DFT results

3R-WS2 (R3m) | rev-vdW-DF2 | minimum optical phonon frequency ω_min at the Γ point (imaginary modes negative): 290.9 cm^-1 | average κL at 300 K: 120.2 W/(m K) | lattice thermal conductivity perpendicular to the c axis at 300 K: 178.7 W/(m K) | Tr(κL)/3 at 300 K with zero isotopic mass variance: 164.8 W/(m K); vs experiment: WS2 (P63/mmc): thermal conductivity 53 W/(m K) (bilayer), thermal conductivity 124 W/(m K) (in the basal plane, 295 K)
CsMgZn3As3 (Pmm2) | PET-OMAD-S (machine-learned potential) | minimum optical phonon frequency ω_min at the Γ point (imaginary modes negative): 44.75 cm^-1
rhombohedral intermetallic Mg3Zr2 (R-3m), +3% biaxial strain in the (0001) plane | HSE | minimum optical phonon frequency ω_min at the Γ point (imaginary modes negative): 65.70 cm^-1
tetragonal ordered Ge0.5Sn0.5Se (P4/mmm) | HSE | minimum optical phonon frequency ω_min at the Γ point (imaginary modes negative): -127.8 cm^-1